Calculated properties

- Rb2WO4 (space group C2/m, no. 12): the RPA on the volume (on r2SCAN's orbitals) RPA atomic volume 19.81 A^3/atom [observed: volume = 20.38 Å³/atom (diffraction)]
- Tl3BS3 (space group P2_1/m, no. 11): the RPA on the volume (on r2SCAN's orbitals) RPA atomic volume 24.87 A^3/atom [observed: volume = 24.98 Å³/atom (diffraction)]
- Ag3Cu3P2S8 (space group P1, no. 1): the RPA on the volume (on r2SCAN's orbitals) RPA atomic volume 19.26 A^3/atom
- famatinite-type Cu3SbSe4: the RPA on the volume (on r2SCAN's orbitals) RPA atomic volume 22.43 A^3/atom [observed: volume = 22.59 Å³/atom (diffraction)]
- Cu2AlBS4 (space group I-4, no. 82): the RPA on the volume (on r2SCAN's orbitals) RPA atomic volume 16.23 A^3/atom
- CeYRh4 (space group F-43m): the RPA on the volume (on r2SCAN's orbitals) RPA atomic volume 17.42 A^3/atom
- Th2TiAl3 (space group R-3m, no. 166): the RPA on the volume (on r2SCAN's orbitals) RPA atomic volume 22.44 A^3/atom
- suolunite (Ca2Si2O5(OH)2·H2O): the RPA on the volume (on r2SCAN's orbitals) RPA atomic volume 10.34 A^3/atom [observed: volume = 10.29 Å³/atom (diffraction)]
- Na4AgCl5 (space group Immm, no. 71): the RPA on the volume (on PBEsol's orbitals) RPA atomic volume 21.81 A^3/atom
- HT-clinoenstatite MgSiO3: the RPA on the volume (on r2SCAN's orbitals) RPA atomic volume 10.79 A^3/atom [observed: MgSiO3 (Pbca): volume = 10.42 Å³/atom (diffraction)]
- Cs2LiYBr6 (space group Fm-3m): the RPA on the volume (on r2SCAN's orbitals) RPA atomic volume 32.71 A^3/atom
- AgCdAlTe3 (space group Cm, no. 8): the RPA on the volume (on r2SCAN's orbitals) RPA atomic volume 31.86 A^3/atom
- LiCaAsO4 (space group Cmcm): the RPA on the volume (on r2SCAN's orbitals) RPA atomic volume 12.57 A^3/atom
- Sr3Au8 (space group Immm, no. 71): the RPA on the volume (on r2SCAN's orbitals) RPA atomic volume 23.47 A^3/atom
- RaMn2As2 (space group I4/mmm, no. 139): the RPA on the volume (on r2SCAN's orbitals) RPA atomic volume 24.41 A^3/atom
- Sr3In(BO3)3 (space group R-3, no. 148): the RPA on the volume (on r2SCAN's orbitals) RPA atomic volume 12.25 A^3/atom
- B2 ZrCo (space group Pm-3m, no. 221): the RPA on the volume (on r2SCAN's orbitals) RPA atomic volume 16.29 A^3/atom [observed: volume = 16.09 Å³/atom (diffraction)]
- 2H-MoTe2: the RPA on the volume (on r2SCAN's orbitals) RPA atomic volume 25.68 A^3/atom [observed: volume = 24.96 Å³/atom (diffraction)]
- Ag2CdSnTe4 (space group I-42m): the RPA on the volume (on r2SCAN's orbitals) RPA atomic volume 33.26 A^3/atom
- K3Sb (space group P6_3/mmc, no. 194): the RPA on the volume (on r2SCAN's orbitals) RPA atomic volume 42.03 A^3/atom [observed: volume = 42.02 Å³/atom (diffraction)]
- BaInAlTe4 (space group I222, no. 23): the RPA on the volume (on r2SCAN's orbitals) RPA atomic volume 36.09 A^3/atom
- ilmenite NaSbO3: the RPA on the volume (on PBEsol's orbitals) RPA atomic volume 12.98 A^3/atom [observed: volume = 12.92 Å³/atom (diffraction)]
- NaAu3O4 (space group C2/m, no. 12): the RPA on the volume (on PBEsol's orbitals) RPA atomic volume 15.20 A^3/atom
- LiPdH3 (space group Pm-3m): the RPA on the volume (on r2SCAN's orbitals) RPA atomic volume 8.39 A^3/atom